crystal  space group  case  method  remark  ω_max(Γ) [cm⁻¹]  experimental value
Co3Pb2Al  I4/mmm, #139  -  PET-OMat-S (machine-learned potential)  without LO-TO splitting  265  -
CBr4N2S3  Pna21, #33  at 2 GPa  r2SCAN+D3(BJ)  without LO-TO splitting  1343  -
MnHg3Se4  P-43m, #215  -  MACE-MPA-0 (machine-learned potential)  without LO-TO splitting  189  -
HgTa2O6  P42/mnm, #136  -  BEEF-vdW  without LO-TO splitting  861  -
wurtzite CdO  P63mc  +1% uniaxial strain along [11-20]  AM05  without LO-TO splitting  428  unstrained CdO (rocksalt, Fm-3m): highest zone-centre phonon = 262 cm⁻¹ (infrared measurements)
Al3PBi2  P4/mmm, #123  -  DFT-PBEsol  without LO-TO splitting  294  -
Hf4Si2CN  P-3m1  -  MACE-MPA-0 (machine-learned potential)  without LO-TO splitting  451  -
Pt8Ni  I4/mmm  -  DFT-PBEsol  without LO-TO splitting  189  -
AuAg2Sb4  C2/m, #12  -  DFT-PBEsol  without LO-TO splitting  139  -
Mn2IrZn2PtAl2  P-4m2, #115  -  DFT-PBEsol  without LO-TO splitting  318  -
α-magnesium pyrovanadate  -  -2% [010] uniaxial strain  hybrid DFT (HSE06)  without LO-TO splitting  1041  -
Pb4SnSe2Te3  I4mm, #107  -  DFT-PBEsol  without LO-TO splitting  130  -
Pb3GeO  Pm-3m  -  DFT-PBEsol  without LO-TO splitting  138  -
CoPd4Ni2Fe  P4mm, #99  -  MACE-MPA-0 (machine-learned potential)  without LO-TO splitting  226  -
PbCdSn2Se4  P2/m, #10  -  PET-OMAD-S (machine-learned potential)  without LO-TO splitting  146  -
CsNbS2  P-6m2, #187  -  PET-OMat-S (machine-learned potential)  without LO-TO splitting  361  -
ZrMnRhGe  F-43m  -  PET-OMat-S+D3(BJ) (machine-learned potential)  without LO-TO splitting  236  -
Zr3VSb2As2  P-6m2, #187  -  SevenNet-0 (machine-learned potential)  without LO-TO splitting  205  -
Pt4Cd3Al  I4/mmm, #139  -  MACE-MPA-0 (machine-learned potential)  without LO-TO splitting  237  -
Sc2Hf3Fe  P63/mmc  -  DFT (r2SCAN)  without LO-TO splitting  264  -
GaTlBi2  Ama2  -  PET-OMAD-S (machine-learned potential)  without LO-TO splitting  170  -
InAlPSb  P3m1  -  DFT-PBEsol  without LO-TO splitting  339  -
Co5CuAg6  Cmmm  -  SevenNet-0 (machine-learned potential)  without LO-TO splitting  192  -
Pt3Au8  C2/m, #12  -  SevenNet-0 (machine-learned potential)  without LO-TO splitting  112  -